- alpha-SeO2, -2% biaxial strain parallel to (001): HSE06+D3(BJ) volume 13.8 Å³ per atom; vs measured: unstrained SeO2 (P42/mbc): volume 14.65 Å³/atom (173 K, diffraction)
- Sn2Si2CGe3 [Amm2]: HSE12 (remark: without LO-TO splitting) highest zone-center phonon 556 cm⁻¹
- Ti3VCN [Imm2, No. 44]: DFT-HSE06 density of states within about 0.2 eV of the Fermi level 0.296 states/eV per atom
- α-cristobalite GeO2: DFT-HSE06 (remark: doubtful: two programs disagree under PBEsol) mean distance to the nearest neighbour 1.739 Å
- Ti3ZnC2 (titanium zinc carbide) [P63/mmc, No. 194]: PET-MAD-S 1.6 (machine-learned potential) shear modulus (Hill average) 86.63 GPa, Young's modulus (Hill average) 217.2 GPa, elastic constant C11 307.7 GPa, elastic constant C12 89.72 GPa, elastic constant C13 89.69 GPa, elastic constant C33 198.1 GPa
- Li4TiSnN4 (lithium titanium tin nitride) [C2/m, No. 12]: HSEsol calculated band gap 2.41 eV
- SiGe5O12 [P1, No. 1]: r2SCAN+D3(BJ)-ATM (remark: doubtful: it includes the strain energy of another functional's geometry) energy of mixing from SiO2 and GeO2 in the C2/c structure 5.337 meV/atom
- GeSiO4 [Cmmm, No. 65]: DFT (LDA) volume 8.4 Å³ per atom
- PtNiSi (platinum nickel silicide) [P42/mmc, No. 131]: DFT-PBEsol density of states within about 0.2 eV of the Fermi level 0.360 states/eV per atom, Drude plasma energy (mean over directions) 6.050 eV, Drude plasma energy (in the basal plane) 5.206 eV, Drude plasma energy (along c) 7.457 eV, resistivity times mean free path, ρλ (mean over directions) 10.91 10⁻¹⁶ Ω m², resistivity times mean free path, ρλ (in the basal plane) 16.21 10⁻¹⁶ Ω m²
- Mg3CdTe2S2 [Cmm2, No. 35]: DFT (LDA) electron effective mass 0.20 electron masses
- antiperovskite La3InC: DFT-HSE06 calculated band gap 0.00 eV
- Pb2AlNbO6 (lead aluminum niobium oxide) [P4/mmm, No. 123]: DFT-PBEsol (remark: without LO-TO splitting) highest zone-center phonon 716 cm⁻¹